DFT results

HSE06 run on cubic ordered Hg0.75Zn0.25S (P-43m), P-42m ordered phase finished: calculated Eg = 1.04 eV
HSE06 run on NbSn2S3Se3 (R3) finished: calculated Eg = 0.00 eV
r2SCANh run on Mg2SiO4 (P-3m1), -2.4% biaxial strain in the (0001) plane, other dimensions held finished: calculated Eg = 6.83 eV; vs experiment: unstrained Mg2SiO4 (Pnma): optical gap = 8.4 eV (optical absorption and reflectivity)
LDA run on orthorhombic SrPtH4 (Immm), shear strain of +2.25% between the [001] and [100] directions finished: calculated Eg = 1.05 eV
r2SCAN+D3(BJ) run on monoclinic SiTe (C2), uniaxial strain ∥ [100]: +1% finished: calculated Eg = 0.54 eV; vs experiment: unstrained SiTe (amorphous): optical gap = 1.24 eV (mobility edge to mobility edge transition, pump-probe reflectivity)
PBEsol run on rhombohedral In6WO12 (R-3), +1.6% isotropic strain within the (10-10) plane finished: calculated Eg = 1.85 eV
HSE06 run on rhombohedral Li5HF4 (R-3m), +3% isotropic strain within the (0001) plane finished: calculated Eg = 6.44 eV
r2SCAN run on cubic CrIr7 (Fm-3m), -1.5% isotropic strain within the (111) plane finished: calculated Eg = 0.00 eV
HSE12 run on monoclinic RbTlIn2Cl4 (P2/m) finished: calculated Eg = 2.93 eV
r2SCAN run on monoclinic La3YSc2O6 (C2/m), uniaxial strain ∥ [001]: +1% finished: calculated Eg = 0.00 eV
HSE06 run on rhombohedral BaCdSeTe (R3m) finished: calculated Eg = 1.92 eV
M05 run on tetradymite-type Sb2SeTe2 (R-3m) finished: calculated Eg = 1.09 eV; vs experiment: band gap = 0.34 eV (296 K, optical transmission)
HSE06 run on cubic Ag2HfTeO6 (Fm-3m) finished: calculated Eg = 3.38 eV
sX-LDA run on tetragonal HfZrSnO6 (I4mm) finished: calculated Eg = 2.71 eV
HSE06 run on tetragonal NbMo7 (P4/mmm), 10 GPa finished: calculated Eg = 0.00 eV
PBEsol+DMFT run on monoclinic Mo5CrN6 (C2/m) finished: calculated Eg = 0.00 eV
vdW-DF-C09 run on tetragonal YHf2Al4 (I4/mmm), biaxially strained by +1.6% in the (001) plane, cell otherwise fixed finished: calculated Eg = 0.00 eV
vdW-DF3-opt2 run on Pt3Al (Pm-3m), -1.6% biaxial strain in the (110) plane finished: calculated Eg = 0.00 eV
HSE06+D3 run on fcc Ar (Fm-3m) finished: calculated Eg = 10.20 eV; vs experiment: band gap = 14.2 eV (fcc)
HSE06 run on orthorhombic CaLaAuSSe2 (Cmcm) finished: calculated Eg = 1.93 eV
HSE06 run on rhombohedral SrCrF6 (R-3m) (remark: doubtful: the run may have ended in a false, metastable or unconverged electronic or spin state) finished: calculated Eg = 0.00 eV
PBEsol run on orthorhombic SnIn2GeP4 (Fmm2), -1.5% isotropic strain within the (001) plane finished: calculated Eg = 0.00 eV
HSE06 run on cubic RhSn2 (Fm-3m) finished: calculated Eg = 0.00 eV; vs experiment: RhSn2 (C16, I4/mcm): band gap = 0 eV (a metal, no gap)
GW (G₀W₀@HSE06) run on bcc SF6 (Im-3m), 8 GPa finished: calculated Eg = 13.46 eV